First-principles data

Task: estimate the GGA-PBE result for a CaHF(110) slab (F-43m, cubic) (d_slab = 9.5 Å).
Answer: calculated minimum direct energy gap 4.191 eV

Q: What does GGA-PBEsol give for an Y2TeO6(10-11) slab (R-3, rhombohedral) (d_slab = 19.5 Å)?
A: The calculated minimum direct energy gap is 2.923 eV.

Q: What does GLLB-SC give for PtPdCl4 (Pc, monoclinic)?
A: The calculated minimum direct energy gap is 2.003 eV.

Q: What does LDA+U give for the (110) surface of ZnTe (F-43m) (10.7 Å film)?
A: The calculated minimum direct energy gap is 1.825 eV.
As measured, bulk ZnTe (F-43m) has a band gap of 2.3 eV (bulk).

Q: What does HSE06@PBE give for an YNaS2(11-20) slab (R-3m, rhombohedral) (d_slab = 6.0 Å)?
A: The calculated minimum direct energy gap is 2.884 eV.

Q: What does r²SCAN give for an AgCaAs(11-20) slab (P6_3/mmc, hexagonal) (d_slab = 11.1 Å)?
A: The calculated minimum direct energy gap is 0.253 eV.

Q: What does HSE06@PBE give for a SnGe4Se2Te3(010) slab (Cm, monoclinic) (d_slab = 8.2 Å) (remark: doubtful)?
A: The calculated minimum direct energy gap is 1.136 eV.

Q: What does HSE06@PBE give for the (001) surface of LiAlO2 (P41212) (6.3 Å film)?
A: The calculated minimum direct energy gap is 5.534 eV.

Q: What does SCAN give for an atomically thin sheet of ZrSSe (P3m1, trigonal) (number of layers: 3)?
A: The calculated minimum direct energy gap is 1.457 eV.

Task: estimate the PBE0@PBE result for an atomically thin sheet of BN (P-6m2, hexagonal) (number of layers: 3).
Answer: calculated minimum direct energy gap 6.667 eV
Experimentally, BN (hexagonal (h-BN), P63/mmc) has a smallest direct gap of 6.4 eV (film, 300 K, photocurrent spectroscopy).

Q: What does HSE06@PBE give for a TeO2(010) slab (P2_12_12_1, orthorhombic) (d_slab = 9.9 Å)?
A: The calculated minimum direct energy gap is 4.141 eV.
When bulk TeO2 (alpha-TeO2 (paratellurite), P41212) is measured, the smallest direct gap is 3.79 eV (powder, diffuse reflectance spectroscopy).

Q: What does PBEsol+D3(BJ) give for the (111) surface of cubic SrF2 (Fm-3m) (6.8 Å film)?
A: The calculated minimum direct energy gap is 6.367 eV.